GeScInSe4 (space group No. 119) | TPSS | computed energy gap 0.00 eV
WMoS2Se2 (space group No. 187) | LDA (VWN) | computed energy gap 0.76 eV; vs lab value: WMoS2Se2 (alloy, P63/mmc): optical gap 1.74 eV (nanostructure, UV-Vis absorbance)
Y2InN3 (space group No. 164), +1% uniaxial strain along [0001] | LDA | computed energy gap 0.51 eV
Al2TaVO8 (space group No. 3) | r2SCAN+rVV10 | computed energy gap 1.94 eV
GeSc2Se2Te2 (space group I-4m2) | PBE (remark: doubtful: the gap is so narrow that the bands may be crossed or inverted) | computed energy gap 0.14 eV
GeSi4C5 (space group I-4) | PBE | computed energy gap 1.47 eV
Zr2InC MAX phase, -2% uniaxial strain along [0001] | PBEsol | computed energy gap 0.00 eV
ordered Hf0.5Zr0.5O2 (space group No. 7), +0.8% uniaxial strain along [010] | PBEsol | computed energy gap 4.00 eV
Li3VO4 (space group Pmn21) | HSE06 | computed energy gap 5.59 eV; vs lab value: optical gap 3.87 eV (single crystal, UV-visible transmission edge)
Mg4GeSiO8 (space group No. 156) | HSE06@PBE | computed energy gap 5.91 eV
ZrTiSn2Te8, sheet | HSE06 | computed energy gap 0.00 eV
Bi2O2Se (space group No. 139), at 4.5 GPa | PBE | computed energy gap 0.54 eV
Zn3Sb2 (space group No. 224) | HSE06 | computed energy gap 0.00 eV
InAlPAs (space group No. 25), +2% uniaxial strain along [100] | GW (G₀W₀@PBEsol) | computed energy gap 1.84 eV
CdCl2 (space group No. 166), +1% biaxial strain in the (0001) plane | LDA | computed energy gap 3.02 eV; vs lab value: unstrained CdCl2 (R-3m): band gap 6.4 eV (single crystal, near-normal-incidence reflectance)
Pd3Nb2Se8 (space group No. 55) | PBE | computed energy gap 0.61 eV
LaAgO2 (space group No. 166) | PBE | computed energy gap 2.90 eV
BiSbTe3 (space group No. 160) | HSE06 | computed energy gap 0.33 eV
NbTi3O8 (space group No. 10), +1% biaxial strain in the (010) plane | r2SCAN | computed energy gap 0.00 eV
WOSe (space group No. 187), -3% uniaxial strain along [0001] | LDA (VWN) | computed energy gap 0.00 eV
MnFe2CoGe2 (space group No. 156) | PBEsol | computed energy gap 0.00 eV
Ti2Ni2GeSi3 (space group Pm), +2% uniaxial strain along [100] | r2SCAN+rVV10 | computed energy gap 0.00 eV
LuSc2AlN4 (space group No. 139), at 6 GPa | PBEsol (remark: doubtful) | computed energy gap 0.24 eV
VNb3N4 (space group No. 166), at 4 GPa | PBE | computed energy gap 0.00 eV